Simulation summary

antifluorite Li2O by RPBE -> volume 8.9 Å³/atom [measured: volume 8.22 Å³/atom (diffraction)]
CdAlInTe4 (I-4), neutral missing Cd atom (v_{Cd}), supercell size: 35 atoms, reference: pure elements by DFT (r2SCAN) -> formation energy 2.75 eV
SiO2, (100)-oriented film, ca. 8 Å thick, outermost oxygen exchanged for sulfur by HSE06@PBE -> ionization potential 4.96 eV
rutile MgF2 by DFT (PBEsol) -> static dielectric constant 5.4 [measured: static permittivity 5.5]